DFT results

Crystal & Space group & System & Functional & Calculated E$_g$ [eV] & experiment \\
\hline
RbGeI$_3$ & Pm$\bar{3}$m & under an applied pressure of 0.5 GPa & LDA (VWN) & 0.50 & - \\
rutile TiO$_2$ & P4$_2$/mnm & under biaxial strain of +3% in the (100) plane, other dimensions fixed & DFT-PBE & 1.77 & unstrained TiO2 (rutile, P42/mnm): band gap 3.01 eV \\
CsPbBr$_2$Cl & P4/mmm & biaxial ε$_∥$ = +1%, (110) plane & AM05 & 1.59 & unstrained CsPbBr2Cl (alloy, Pnma): band gap 2.59 eV \\
Sr$_4$SeS$_3$ & Pm$\bar{3}$m & - & PBE0 & 3.98 & - \\
LaZnPO & P4/nmm & biaxial ε$_∥$ = +1%, (100) plane & HSE06@PBE & 1.45 & unstrained LaZnPO (P4/nmm): band gap 1.5 eV (approximate) \\
La$_2$Pt$_2$GaAs & Imm2 & - & DFT (LDA) & 0.00 & - \\
K$_2$AuMnF$_6$ & Fm$\bar{3}$m & - & LAK & 0.00 & - \\
Li$_2$CuCl$_3$ & P$\bar{3}$m1 & under an applied pressure of 9 GPa & PW91 & 2.94 & - \\
MgSnBr$_6$ & - & 2D sheet & PBE+D3(BJ) & 1.88 & - \\
sylvite (KCl) & - & - & GW (G₀W₀@LDA) & 7.98 & band gap 8.5 eV (rock-salt, approximate) \\
Ba$_2$ScNbO$_6$ & I4/mmm & lattice parameters set to Sr$_2$ScNbO$_6$ values & DFT-HSE06 & 4.25 & - \\
monoclinic NaOH & P21/m & - & HSE06@PBE & 4.58 & - \\
NaLiC2 & Imm2 & +1% biaxial strain in the (010) plane & PBE+D4 & 3.67 & - \\
TiNbMoSi$_6$ & P2 & biaxial ε$_∥$ = +1.5%, (001) plane & DFT-PBEsol & 0.00 & - \\
BaCdOSe & Pm & - & DFT-PBE & 0.38 & - \\
HfZr2CN2 & C2/c & - & DFT-PBE & 0.00 & - \\